DFT results

PbH4 (I-43m) was studied in HSE06+D3 (remark: doubtful), where its orientationally averaged effective hole mass (harmonic average) equals 0.917 m_0.

Within MACE-MPA-0 (machine-learned potential), La2Y2PtCu3 (Pmm2) (Pmm2 order with 25% unlike pairs) is found to have an E − E(Pmm2 order, 75% unlike pairs) of -4.708 meV per atom.

Re13Fe3 (Amm2) was studied in PBEsol+DMFT, where its maximum dynamically screened moment of a d shell in the paramagnetic state equals 0.695 μB, its max. instantaneous d moment equals 1.929 μB and its quasiparticle mass renormalization equals 1.348.

Lu4ScTl5 (P4/mmm, no. 123) was studied in r²SCAN, where its electronic density of states near the Fermi level (within about 0.2 eV) equals 0.750 states/eV per atom.

Within rev-vdW-DF2, dimorphite (As4S3) (Pnma, no. 62) ((001) plane strained biaxially by -1%) is found to have an orientationally averaged effective hole mass (harmonic average) of 1.485 m_0, an elastic strain energy of 0.309 meV per atom and an average of the two in-plane principal stresses (tension taken as positive) of -0.171 GPa.

Within PBEsol, TlHBr2 (I4/mcm, no. 140) is found to have an average electron effective mass of 0.27 m_0.

HfCr3N2 (P4mm, no. 99) was studied in rSCAN (remark: doubtful), where its calculated band gap equals 0.00 eV.

ordered In0.125Ga0.875Se0.875S0.125 (P3m1, no. 156) ((0001) plane strained biaxially by +1%) was studied in PBEsol+D3(BJ), where its orientationally averaged effective hole mass (harmonic average) equals 0.234 m_0.

Within r²SCAN, Ti3Re8Al (P3m1) is found to have a volume of 16.0 Å³/atom.

Within rVV10, BNH2 (P43212, no. 96) (under an applied pressure of 0.5 GPa) is found to have a volume of 8.8 Å³/atom. Experiment gives BNH2 (P43212) at ambient pressure a volume of 10.14 Å³/atom (diffraction).

Within HSE06, AgGaSO (C2, no. 5) (remark: doubtful: a label or description may not fit the structure that was computed) is found to have an onset of the high-absorption region (α ≥ 10/μm) of 3.560 eV, a R at 589 nm of 18.28 %, a refractive index n (λ = 589 nm) of 2.493, an extinction coefficient at 589 nm of 0.048, a refractive index n (λ = 193 nm) of 2.279 and an extinction coefficient at 193 nm of 1.110.

Within LAK, HgIn7 (Fm-3m) is found to have a calculated band gap of 0.00 eV.

Within LDA, Cd4SSe2Te (R3m) is found to have a formation energy per atom of -0.42 eV per atom.

Within HSE06, Mg2Pb2SnSe5 (I4/mmm, no. 139) (under an applied pressure of 4 GPa) is found to have a calculated band gap of 0.38 eV.

M-type LuTaO4 ((001) plane strained biaxially by -1%) was studied in HSE06, where its calculated band gap equals 5.61 eV.

KO3I (P21/m) was studied in r²SCAN, where its volume equals 19.3 Å³/atom. When KO3I (P1) is measured, the volume is 17.76 Å³/atom (diffraction).

Within N12, K2H4CoTe2O10 (P-1, no. 2) (remark: doubtful) is found to have an orientationally averaged effective hole mass (harmonic average) of 2.271 m_0.

Within mTASK, Mg8Si3GeO16 (Pm) is found to have a median optical transition energy E_med of 15.92 eV.

Within LDA, Cs2AuBi (Cmcm, no. 63) ((100) plane strained biaxially by +3%) is found to have a calculated direct gap Eg,dir of 0.421 eV.

NbFeIr2 (P4/mmm, no. 123) was studied in r²SCAN+SOC, where its calculated band gap equals 0.00 eV.

Within PBEsol, VC (Cmcm, no. 63) is found to have a volume of 8.2 Å³/atom. Experiment gives VC (Fm-3m) a volume of 9.14 Å³/atom (diffraction).

Within MACE-MPA-0 (machine-learned potential), YCo3 (R-3m, no. 166) ([0001] axis strained uniaxially by +0.8%) is found to have a volume of 14.7 Å³/atom. Experiment gives unstrained YCo3 (R-3m) a volume of 14.79 Å³/atom (diffraction).

Within PBEsol, MnSbS2Br (C2/m, no. 12) (remark: doubtful: the gap is so narrow that the bands may be inverted) is found to have an average electron effective mass of 0.94 m_0.

Within HSE06, Mg2VO3 (Immm, no. 71) is found to have a maximum first-shell bond length around oxygen of 2.157 angstrom.